{"formula": "Pb2FeBiO6", "sg": "Fm-3m", "case": "at 5 GPa", "xc": "PET-OMat-S (machine-learned potential)", "remark": "not the ground state", "cell volume per atom [A^3/atom]": 14}
{"formula": "Pd2Ir2GeSi3", "sg": "Pm", "xc": "DFT (PBE)", "cell volume per atom [A^3/atom]": 15}
{"formula": "ordered HgS0.5Se0.5", "sg": "P-4m2", "xc": "Stillinger-Weber (force field)", "cell volume per atom [A^3/atom]": 27}
{"formula": "rock-salt TiN", "sg": "Fm-3m", "xc": "DFT (PBE)", "cell volume per atom [A^3/atom]": 10, "experiment": "volume = 9.51 Å³/atom (diffraction)"}
{"formula": "CuGaCr4S8", "sg": "F-43m", "xc": "MACE-MPA-0 (machine-learned potential)", "cell volume per atom [A^3/atom]": 18}
{"formula": "Ir11Ni", "sg": "P-6m2", "xc": "DFT (PBE)", "cell volume per atom [A^3/atom]": 14}
{"formula": "AlSb (aluminum antimonide)", "sg": "R-3m", "xc": "revTPSS", "cell volume per atom [A^3/atom]": 22, "experiment": "AlSb (F-43m): volume = 28.86 Å³/atom (diffraction)"}
{"formula": "NbW2MoSe8", "sg": "Pmm2", "case": "-2.25% biaxial strain in the (010) plane", "xc": "GFN1-xTB (tight binding)", "cell volume per atom [A^3/atom]": 18}